DFT results

We ran GW (G₀W₀@PBE) on HfAsI (P3m1) ((0001) in-plane biaxial strain of -2%) and found that its calculated smallest valence-to-conduction band gap at the same k-point is 2.025 eV.

When AlScN₂ (C2/m) is calculated with r2SCAN+rVV10, the calculated smallest valence-to-conduction band gap at the same k-point is 1.629 eV.

When CdSiO₃ (Imm2) is calculated with r2SCAN meta-GGA, the calculated smallest valence-to-conduction band gap at the same k-point is 2.269 eV. Experiment gives CdSiO3 (P21/c) a band gap of 5.1 eV (powder, 10 K, synchrotron UV-VUV luminescence excitation edge).

When BN (P-6m2) ((0001) in-plane biaxial strain of -0.8%) is calculated with GW (G₀W₀@PBE), the calculated smallest valence-to-conduction band gap at the same k-point is 6.191 eV. Experiment gives BN (hexagonal (h-BN), P63/mmc) a smallest direct gap of 6.4 eV (film, 300 K, photocurrent spectroscopy).

We ran GGA-PBE on Zn4AlVO8 (P2/m) (+0.8% uniaxial strain along [001]) and found that its calculated smallest valence-to-conduction band gap at the same k-point is 0.634 eV.

When MgB₂Cl₈ (P-3m1) is calculated with HSE06 hybrid DFT, the calculated smallest valence-to-conduction band gap at the same k-point is 4.914 eV.

When a sheet of PbSnO2 (-0.75% uniaxial strain along a shortest lattice vector) is calculated with r2SCAN meta-GGA, the calculated smallest valence-to-conduction band gap at the same k-point is 3.028 eV.

When a sheet of CdBr2 is calculated with GGA-PBE, the calculated smallest valence-to-conduction band gap at the same k-point is 3.221 eV.

When Sc2PbHfO6 (Pmn21) is calculated with r2SCAN meta-GGA, the calculated smallest valence-to-conduction band gap at the same k-point is 3.574 eV.

When BaCaTi2O6 (P4/mmm) is calculated with GLLB-SC, the calculated smallest valence-to-conduction band gap at the same k-point is 4.130 eV.

We ran rev-vdW-DF2 on MoWSTe₃ (P3m1) and found that its calculated smallest valence-to-conduction band gap at the same k-point is 0.786 eV.

When InGaN₂ (R-3m) is calculated with HSE06@PBE, the calculated smallest valence-to-conduction band gap at the same k-point is 1.657 eV. In experiments on In0.5Ga0.5N (alloy, wurtzite, P63mc), the band gap is 1.75 eV (film, 295 K, optical absorption).

When Sr2ScTaO6 (Pmm2) is calculated with HSEsol, the calculated smallest valence-to-conduction band gap at the same k-point is 2.974 eV.

We ran HSE06@PBE on GeSi₅N₈ (I-4) and found that its calculated smallest valence-to-conduction band gap at the same k-point is 5.381 eV.

We ran HSE03 on AlGa2As3 (P3m1) and found that its calculated smallest valence-to-conduction band gap at the same k-point is 1.486 eV.

We ran LDA (VWN) on Si3GeO8 (Pmmm) and found that its calculated smallest valence-to-conduction band gap at the same k-point is 3.996 eV.

When Cd₃HgS₃Se (P3m1) is calculated with GGA-PBE (remark: doubtful: the gap is so narrow that the bands may be crossed or inverted), the calculated smallest valence-to-conduction band gap at the same k-point is 0.095 eV.

We ran PBE0 on Al₄PAs₃ (R3m) ((0001) in-plane biaxial strain of -1.5%) and found that its calculated smallest valence-to-conduction band gap at the same k-point is 3.701 eV.

We ran DFT-LDA on O3-CoLiO₂ ((0001) in-plane biaxial strain of +2%) and found that its calculated smallest valence-to-conduction band gap at the same k-point is 0.825 eV.

When YF₃ (Pnma) is calculated with GGA-PBE, the calculated smallest valence-to-conduction band gap at the same k-point is 7.636 eV.

When scheelite WSrO₄ ((001) in-plane biaxial strain of -3%) is calculated with r2SCAN meta-GGA, the calculated smallest valence-to-conduction band gap at the same k-point is 4.922 eV.

We ran HSE06 hybrid DFT on α-PbO2-type SnO2 (Pbcn) and found that its calculated smallest valence-to-conduction band gap at the same k-point is 3.066 eV. In experiments on SnO2 (Pbcn), the band gap is 3.74 eV (film, optical transmission).

When willemite-II Si₃N₄ (I-43d) (at 15 gigapascals) is calculated with HSE06@PBE, the calculated smallest valence-to-conduction band gap at the same k-point is 5.933 eV. In experiments on Si3N4 (cubic spinel, Fd-3m) at ambient pressure, the band gap is 4.8 eV (powder, soft X-ray absorption and emission spectroscopy).

We ran GGA-PBEsol on InZnSiN3 (Cc) (+1.2% biaxial strain in the (001) plane) and found that its calculated smallest valence-to-conduction band gap at the same k-point is 1.817 eV.

When TiZr₂HfO₈ (Cm) is calculated with PW91, the calculated smallest valence-to-conduction band gap at the same k-point is 3.025 eV.

We ran HSE06@PBE on SiGe (I-4m2) and found that its calculated smallest valence-to-conduction band gap at the same k-point is 1.141 eV.

We ran LDA (VWN) on Sc₂Ge₂Te₅ (P-3m1) and found that its calculated smallest valence-to-conduction band gap at the same k-point is 0.803 eV.

We ran GW (G₀W₀@PBE) on In₃P₂As (Imm2) and found that its calculated smallest valence-to-conduction band gap at the same k-point is 0.809 eV.

When InGa2P3 (P3m1) is calculated with PW91, the calculated smallest valence-to-conduction band gap at the same k-point is 0.799 eV.

When SnSi₃O₈ (C2/m) is calculated with DFT-LDA, the calculated smallest valence-to-conduction band gap at the same k-point is 3.490 eV.

We ran HSE06@PBE on paraelectric LiNbO3 (R-3c) (+1.5% biaxial strain in the (0001) plane, other dimensions held) and found that its calculated smallest valence-to-conduction band gap at the same k-point is 4.460 eV. Experiment gives unstrained LiNbO3 (R3c) a smallest direct gap of 4.3 eV (single crystal, 298 K, direct transition).

When macedonite (TiPbO₃) (at 2.5 gigapascals) is calculated with GW (G₀W₀@LDA), the calculated smallest valence-to-conduction band gap at the same k-point is 3.397 eV.